Computed values

We ran r2SCAN+rVV10 on Li$_3$LaI$_6$ in Amm2 and found that its theoretical density is 4.52 g/cm^3, its signed distance to the hull of all other phases (positive above) is 62 meV/atom and its cohesive energy (E$_{coh}$) is 3.25 eV atom⁻¹.
We ran PBE on LiMnNiSn in F-43m and found that its theoretical density is 6.65 g/cm^3, its cohesive energy (E$_{coh}$) is 3.43 eV atom⁻¹ and its electronic DOS g(E$_F$) is 0.36 per eV per atom.
We ran r2SCAN on RbCa(O2)3 in Pm-3 and found that its theoretical density is 3.25 g/cm^3, its signed distance to the hull of all other phases (positive above) is 8 meV/atom and its cohesive energy (E$_{coh}$) is 3.65 eV atom⁻¹.
When MnPt$_2$Se$_4$ in C2/m is calculated with the learned potential PET-OMATPES, at its own relaxed structure and not DFT's, the volume after relaxation with a machine learning potential is 20.38 Å^3/atom, the MLFF-predicted E$_{form}$ after MLFF relaxation is -0.453 eV atom⁻¹ and the ΔE$_{MLIP}$ vs. competing phases (all phases MLIP-relaxed) is 136 meV/atom.
We ran r2SCAN on Cs$_2$Na$_2$IrO$_4$ in C2/m and found that its theoretical density is 5.73 g/cm^3, its signed distance to the hull of all other phases (positive above) is 4 meV/atom and its cohesive energy (E$_{coh}$) is 3.84 eV atom⁻¹.
When monoclinic Na$_2$CO$_3$ is calculated with PBE0, the atomic volume is 11.5 Å^3/atom. In the lab, Na2CO3 (C2/m) shows a volume of 11.56 Å³/atom (295 K, diffraction).
When LiGeP in P6$_3$mc is calculated with HSE06, the calculated direct band gap is 2.03 eV.
We ran PBEsol on AgUF$_6$ in P4$_2$/m and found that its atomic volume is 14.8 Å^3/atom.
When Ca$_2$I$_2$O$_7$ in C2/m is calculated with r2SCAN, the theoretical density is 3.86 g/cm^3, the signed distance to the hull of all other phases (positive above) is 96 meV/atom and the cohesive energy (E$_{coh}$) is 3.89 eV atom⁻¹.
When Rb$_2$Hf(BO$_3$)$_2$ in R$\bar{3}$m is calculated with r2SCAN, the atomic volume is 13.8 Å^3/atom.
We ran PBE on Cs$_5$GdO$_4$ in I$\bar{4}$ and found that its atomic volume is 28.6 Å^3/atom.
We ran PBE on HfO2 in I4/mmm and found that its formation energy from the elements is -2.48 eV atom⁻¹. Experiment gives HfO2 (phase not stated) a formation enthalpy of -271 kcal/mol (298 K).
We ran r2SCAN on Sr$_2$Ti$_3$O$_8$ in C2/m and found that its calculated direct band gap is 3.40 eV.
We ran r2SCAN+rVV10 on Ra2BaI6 in I4/mmm and found that its theoretical density is 5.12 g/cm^3, its signed distance to the hull of all other phases (positive above) is 35 meV/atom and its cohesive energy (E$_{coh}$) is 3.63 eV atom⁻¹.
We ran r2SCAN+rVV10 on Cs$_6$Te$_2$BrCl in P4mm and found that its theoretical density is 3.92 g/cm^3, its signed distance to the hull of all other phases (positive above) is 34 meV/atom and its cohesive energy (E$_{coh}$) is 2.85 eV atom⁻¹.
We ran G0W0 from r2SCAN on LuHBr$_2$ in P6$_3$/mmc and found that its calculated difference between the direct and fundamental G0W0 band gaps without excitonic effects is 0.05 eV.